We ran LAK on O6 Sn1 Sr2 Ti1 (space group P4/mmm, No. 123) (on the lattice of Ba2TiSnO6) (remark: doubtful) and found that its effective mass of electrons is 0.77 m_0.
We ran DFT (PBE) on Ge2 Ni2 Sr1 (space group I4/mmm, No. 139) and found that its volume per atom is 18.3 Å³ per atom.
When cubic K₂SnBr₆ (-0.5% biaxial strain in the (110) plane) is calculated with DFT (PBE), the theoretical density is 3.535 g/cm³, the average nearest-neighbour interatomic distance is 2.905 Å, the shortest Sn–X distance (X in the first shell) is 2.643 Å, the maximum distance from Sn to its first-shell neighbors is 2.645 Å and the out-of-plane strain normal to (110) is 0.401 %. In the lab, unstrained K2SnBr6 (phase not stated) shows a density of 3.783 g/cm³.
When Re3MoO12 (space group Cmmm) is calculated with DFT-LDA, the computed VBM–CBM gap is 0.00 eV.
We ran SevenNet-0 (machine-learned potential) on B1 LiCl and found that its volume per atom is 16.9 Å³ per atom. Measurements on LiCl (Fm-3m) find a volume of 17.00 Å³/atom (diffraction).
When Ga2 S1 Se1 (space group P6̄m2, No. 187) is calculated with rev-vdW-DF2, the ΔHf is -0.63 eV/atom.
We ran DFT (PBEsol) on Sc2TiSiO7 (space group Cm) (+1% uniaxial strain along [100], other dimensions held) (remark: doubtful) and found that its effective mass of electrons is 3.07 m_0.
When C4 Nb1 W3 (space group Imm2, No. 44) (+3% biaxial strain in the (100) plane, other dimensions held) is calculated with DFT (PBE), the density of states within about 0.2 eV of the Fermi energy is 0.409 states/eV per atom, the strain energy per atom is 49.83 meV atom⁻¹ and the mean in-plane stress σ∥ (positive = tensile) is 23.20 GPa.
We ran DFT-LDA on rutile ZnF2 (space group P42/mnm) (-3% uniaxial strain along [001]) and found that its effective mass of electrons is 0.43 m_0.
When SnHf5N8 (space group R-3m) (-3% biaxial strain in the (0001) plane) is calculated with DFT (PBE), the effective mass of electrons is 0.31 m_0.
When In1 N5 Sc4 (space group R3̄m, No. 166) (+2% biaxial strain in the (0001) plane, other dimensions held) is calculated with MACE-MPA-0 (machine-learned potential), the strain energy per atom is 13.96 meV atom⁻¹ and the mean in-plane stress σ∥ (positive = tensile) is 9.110 GPa.
We ran LDA (VWN) on Ge2SSe (space group P21/c) and found that its hole effective mass (harmonic mean over directions) is 0.587 m_0.
We ran DFT (PBE) on an atomically thin sheet of Hf1 Mo1 S4 Se4 W2 and found that its lattice parameter along the a axis is 3.329 Å, its b-axis length is 11.61 Å, its average nearest-neighbour interatomic distance is 2.479 Å and its vertical height h between the lowest and highest atoms is 3.444 Å.
When C1 Na1 O2 (space group P2₁/c, No. 14) (+0.5% uniaxial strain along [010]) is calculated with DFT (PBEsol), the maximum distance from Na to its first-shell neighbors is 2.524 Å and the average Poisson strain is -0.199 %.
We ran DFT (PBE) on Al4 As1 P2 Sb1 (space group Amm2, No. 38) and found that its theoretical density is 3.219 g/cm³, its average nearest-neighbour interatomic distance is 2.447 Å, its lattice parameter along the a axis is 4.057 Å, its b-axis length is 8.117 Å, its c lattice constant is 11.48 Å and its average Al-site bond length (4 nearest neighbors) is 2.488 Å.
We ran LAK on WGeSi (space group I4mm) and found that its ΔHf is 0.03 eV/atom.
When Cd5 S2 Te8 Zn5 (space group Cm, No. 8) (+2% biaxial strain in the (100) plane) is calculated with DFT-LDA, the hole effective mass (harmonic mean over directions) is 0.165 m_0.
We ran DFT (PBE) on Ge3 O8 Si1 (space group C2/m, No. 12) (-0.8% uniaxial strain along [100]) and found that its computed minimum direct band gap is 2.405 eV.
When Pb1 Se1 Sn1 Te1 (space group P4/mmm, No. 123) (+3% uniaxial strain along [001]) is calculated with DFT (PBEsol), the lattice parameter along the a axis is 4.377 Å, the c lattice constant is 6.419 Å, the theoretical density is 7.192 g/cm³, the average nearest-neighbour interatomic distance is 3.095 Å, the shortest Pb–X distance (X in the first shell) is 3.095 Å and the maximum distance from Pb to its first-shell neighbors is 3.209 Å.
We ran DFT (PBEsol) on Co3 Fe4 Ni1 (space group Cmmm, No. 65) (+4.5% shear strain between [100] and [010]) and found that its density of states within about 0.2 eV of the Fermi energy is 1.018 states/eV per atom, its spin polarization near the Fermi level is -71.97 %, its largest local magnetic moment (spin contribution) is 2.688 μB, its strain energy per atom is 8.990 meV atom⁻¹ and its τ is 5.908 GPa.
We ran DFT (PBE) on CeNi4Cd (space group F-43m) (+1.5% uniaxial strain along [001]) and found that its theoretical density is 9.053 g/cm³, its average nearest-neighbour interatomic distance is 2.624 Å, its shortest Cd–X distance (X in the first shell) is 2.926 Å, its maximum distance from Cd to its first-shell neighbors is 3.074 Å and its average Poisson strain is -0.534 %.
When hexagonal InGaO₃ (+2% biaxial strain in the (0001) plane) is calculated with DFT (PBEsol), the out-of-plane strain normal to (0001) is -1.961 %.
When Mg2 O8 Pd3 (space group P6₃mc, No. 186) (+2.25% shear strain between [1-100] and [0001]) is calculated with DFT (PBEsol) (remark: doubtful: the k-points may have missed a band edge, or a crossing of bands), the effective mass of electrons is 1.44 m_0.
When a sheet of ScTeCl (on the lattice of GaTeCl) is calculated with hybrid DFT (HSE06), the computed minimum direct band gap is 2.921 eV.